compound	symmetry	system	theory	remark	result	experiment
La2Zn3Cd5	C2	-	r²SCAN	-	density 7.374 g/cc; mean nearest-neighbour distance 2.807 Å; cell length a 11.02 Å; lattice parameter b 6.726 Å; cell length c 6.297 Å; lattice angle β of the conventional cell 90.98 degrees	-
LaAu6Si2	P4/mmm	biaxially strained by +1.6% in the (001) plane	HSE06	-	computed bandgap 0.0 eV	-
WTeO6	P3	-	HSE06	doubtful: it includes the strain energy of another functional's geometry	relative energy vs. R-3 ordering -1.100 meV atom⁻¹	-
CoNi4	I4/m	strained +3% in shear between [110] and [001]	PBEsol	-	mean nearest-neighbour distance 2.409 Å; shortest Co–neighbor distance in the first coordination shell 2.412 Å; maximum first-shell Co–neighbour separation r_max 2.478 Å	-
Ta4NbW5	P4/mmm	-	mBEEF	-	E_f -0.1 eV per atom	-
Hf4Ru3Co	Pmmm	-	PBEsol	-	electronic DOS in a window of about ±0.2 eV centered on the Fermi energy 0.533 states/eV per atom; spin polarization around the Fermi energy 23.87 %; largest on-site spin moment 0.577 μ_B	-
hexagonal LiO	-	+0.75% uniaxial strain parallel to [1-100]	HSE06	-	computed smallest valence-to-conduction band gap at the same k-point 4.629 eV; median energy of optical transitions 12.82 eV; ΔE vs. the undeformed cell 0.139 meV atom⁻¹; uniaxial stress (tension positive) 1.128 GPa	unstrained LiO (P63/mmc): optical gap 3.0 eV (powder, 295 K, UV/Vis diffuse reflectance)
PNO2F6	C2/m	at 0.5 GPa	r²SCAN+D3(BJ)	-	V/N 11 Å³ per atom	-
YRu2GeP	I4mm	-	HSE06	without LO-TO splitting	top zone-centre optical mode 389 cm⁻¹	-
Pb4CdS4Te	I4/m	+1% uniaxial strain parallel to [100]	PBEsol	-	V/N 26 Å³ per atom	-
Pb3CdSSe3	Cm	-	PBEsol	-	Debye temperature from elastic wave velocities 194.1 K	-
Ag2Sn3	P63/mmc	-	optB88-vdW	-	computed bandgap 0.0 eV	-
Sc2Sb	P4/nmm	-	r²SCAN	-	computed bandgap 0.0 eV	-
ZnCN2	R-3m	-	rev-vdW-DF2	-	V/N 11 Å³ per atom	ZnCN2 (I-42d): volume 13.16 Å³/atom (293 K, diffraction)
BiGaSeO6	P312	on the lattice of BiGaTeO6	SCAN+rVV10	-	harmonic mean of the directional hole effective masses 0.589 m_0	-
cubic perovskite NaTaO3	-	-	LDA	-	V/N 12 Å³ per atom	volume 12.15 Å³/atom (diffraction)
La2AgHg	Fm-3m	-	HSE06	-	Poisson's ratio (Voigt–Reuss–Hill average) 0.328; longitudinal sound velocity v_l (polycrystalline) 3.106 km/s; S-wave velocity of the polycrystalline material 1.572 km/s; Debye temperature from elastic wave velocities 170.4 K	-
MoIr3Pt4	I4/mmm	-	PET-OMat-S (machine-learned potential)	-	wavenumber of the lowest-lying optical phonon at the Brillouin zone centre (negative if imaginary) 85.01 cm⁻¹	-
CsRbK2Pt2Te4	C2	-1% biaxial strain in the (010) plane	HSE06	-	V/N 35 Å³ per atom	-
Ir6LiAl5	Cmmm	+1.5% uniaxial strain parallel to [001]	PBEsol	-	V/N 13 Å³ per atom	-
Re2SSeTe2	P3m1	-	r²SCAN+rVV10	-	density 9.455 g/cc; mean nearest-neighbour distance 2.533 Å	-
NbPd2Au	R-3m	on the lattice of VPd2Au	PET-MAD-S 1.6 (machine-learned potential)	-	elastic stiffness constant C44 44.74 GPa; Poisson's ratio (Voigt–Reuss–Hill average) 0.433; longitudinal sound velocity v_l (polycrystalline) 4.050 km/s; S-wave velocity of the polycrystalline material 1.395 km/s; Debye temperature from elastic wave velocities 189.7 K	-
W2TiTa2C5	R3m	-	SevenNet-l3i5 (machine-learned potential)	without LO-TO splitting	top zone-centre optical mode 676 cm⁻¹	-
Hf2Sn3S2Se8	P3m1	+3% biaxial strain in the (0001) plane	PET-MAD-S 1.6+D3(BJ) (machine-learned potential)	-	ΔE vs. the undeformed cell 18.21 meV atom⁻¹; average in-plane normal stress (+ tensile, − compressive) 3.704 GPa	-
Pu2Ir	P-62m	-	PBEsol	-	density 16.99 g/cc; mean nearest-neighbour distance 2.885 Å; cell length a 7.465 Å; cell length c 4.134 Å	-
Ag3Ba2SrAsSb2	Amm2	-	SCAN	doubtful: it includes the strain energy of another functional's geometry	E_f -0.7 eV per atom	-
Mg2InN	R-3m	-	LDA	-	elastic stiffness constant C13 18.72 GPa; elastic stiffness constant C33 114.6 GPa; elastic stiffness constant C44 15.43 GPa; Poisson's ratio (Voigt–Reuss–Hill average) 0.275; longitudinal sound velocity v_l (polycrystalline) 5.180 km/s; S-wave velocity of the polycrystalline material 2.887 km/s	-
Au5GaP	P4/mmm	-	AM05	-	E_f 0.1 eV per atom	-
Ba3Mg2Cu2Bi4	P-3m1	biaxially strained by -1% in the (0001) plane	vdW-DF2	-	computed bandgap 0.0 eV	-
LaFeO3	R-3c	spin spiral with a rotation angle of 90°	PBEsol+U	doubtful	energy difference E − E(ferromagnetic start) -152.1 meV per Fe atom	-
InGa4N5	Cm	at 3 GPa	r²SCAN	-	harmonic mean of the directional hole effective masses 0.370 m_0	-
LaFe2Pb	P63/mmc	-	LDA	-	V/N 20 Å³ per atom	-